orthorhombic TlAuS$_2$ in Pmmm by HSEsol → V/N 25 Å3/atom
orthorhombic Rb$_2$CoSe$_2$ in Ibam by r2SCAN meta-GGA → V/N 32 Å3/atom
orthorhombic Tl$_2$Cd$_3$Se$_4$ in Pmc2$_1$ by r2SCAN+rVV10 → V/N 29 Å3/atom
triclinic Zn$_5$(ClO$_4$)(NO$_3$)$_9$ in P1 by r2SCAN+rVV10 → V/N 12 Å3/atom
monoclinic AgI in Cm by HSEsol → V/N 33 Å3/atom; vs lab value: AgI (P6mm): volume = 34.45 Å³/atom (diffraction)
orthorhombic BeCO$_3$ in C222$_1$ by r2SCAN0 → V/N 9 Å3/atom
rhombohedral CsSc(SeO$_3$)$_2$ in R$\bar{3}$m by DFT (PBE) → V/N 19 Å3/atom; vs lab value: CsSc(SeO3)2 (Pnma): volume = 17.12 Å³/atom (298 K, diffraction)
orthorhombic CsPbTaO$_4$ in Pnma by HSEsol → V/N 20 Å3/atom
Cs4AgBi in I41/amd by DFT (PBE) → V/N 66 Å3/atom
cubic MnCr$_4$GeSe$_8$ in F$\bar{4}$3m by r2SCAN meta-GGA → V/N 22 Å3/atom
Ta2Os2Ga in R-3m by r2SCAN meta-GGA → V/N 16 Å3/atom
tetragonal K$_2$CdSiTe$_4$ in I$\bar{4}$2m by r2SCAN+rVV10 → V/N 32 Å3/atom